Calculated properties

When orthorhombic CaVO3 (space group Pnma) is calculated with DFT-HSE06, the calculated direct gap Eg^dir is 1.76 eV.
We ran DFT-HSE06 on LaMoO4F (space group C2/m) and found that its calculated direct gap Eg^dir is 5.41 eV and its calculated fundamental gap including spin–orbit effects is 5.32 eV.
When C7H5FO2 (space group P2_1/c, #14) is calculated with DFT-HSE06, the calculated direct gap Eg^dir is 4.49 eV and the calculated fundamental gap including spin–orbit effects is 4.37 eV.
When C13H8N2O5 (space group P-1, #2) is calculated with DFT-HSE06, the calculated direct gap Eg^dir is 3.79 eV and the calculated fundamental gap including spin–orbit effects is 3.77 eV.
We ran DFT-HSE06 on BaMnS2 (space group Pnma, #62) and found that its calculated direct gap Eg^dir is 2.82 eV.
We ran DFT-HSE06 on K4W2O6S2·3H2O (space group C2/c, #15) and found that its calculated direct gap Eg^dir is 5.08 eV, its calculated fundamental gap including spin–orbit effects is 5.03 eV and its calculated lowest direct bandgap including spin-orbit interaction is 5.03 eV.
When C7H8ClNO6 (space group P-1, #2) is calculated with DFT-HSE06, the calculated direct gap Eg^dir is 4.63 eV and the calculated fundamental gap including spin–orbit effects is 4.61 eV.
We ran DFT-HSE06 on K3TaF8 (space group P6_3mc, #186) and found that its calculated direct gap Eg^dir is 5.89 eV, its calculated fundamental gap including spin–orbit effects is 5.83 eV and its calculated lowest direct bandgap including spin-orbit interaction is 5.83 eV.
When RbLiMg2Cl6 (space group C2/c) is calculated with DFT-HSE06, the calculated direct gap Eg^dir is 6.35 eV and the calculated fundamental gap including spin–orbit effects is 6.29 eV.
When Ba3UN4 (space group Fmm2, #42) is calculated with DFT-r2SCAN, the calculated direct gap Eg^dir is 0.96 eV and the calculated fundamental gap including spin–orbit effects is 0.70 eV.
When AgRu2(P2O7)2 (space group P-1, #2) is calculated with DFT-HSE06, the calculated direct gap Eg^dir is 0.22 eV.
When CsRb3Zn2Pb2 (space group Pm) is calculated with DFT-HSE06, the calculated direct gap Eg^dir is 0.59 eV, the calculated fundamental gap including spin–orbit effects is 0.48 eV and the calculated lowest direct bandgap including spin-orbit interaction is 0.68 eV.
When C3N3Cl3 (space group C2/c, #15) is calculated with DFT-HSE06, the calculated direct gap Eg^dir is 5.35 eV and the calculated fundamental gap including spin–orbit effects is 5.22 eV.
When DyNiSb (space group F-43m, #216) is calculated with DFT-HSE06 (remark: 4f levels left out), the calculated direct gap Eg^dir is 1.54 eV, the calculated fundamental gap including spin–orbit effects is 0.43 eV and the calculated lowest direct bandgap including spin-orbit interaction is 1.46 eV. As measured, it has a band gap of 0.13 eV (quoted experiment).
When Li2AcPO (space group Cmcm, #63) is calculated with DFT-HSE06, the calculated direct gap Eg^dir is 0.95 eV, the calculated fundamental gap including spin–orbit effects is 0.96 eV and the calculated lowest direct bandgap including spin-orbit interaction is 0.96 eV.
We ran DFT-HSE06 on C12H14N2O8S2 (space group P2_1/c, #14) and found that its calculated direct gap Eg^dir is 4.73 eV and its calculated fundamental gap including spin–orbit effects is 4.69 eV.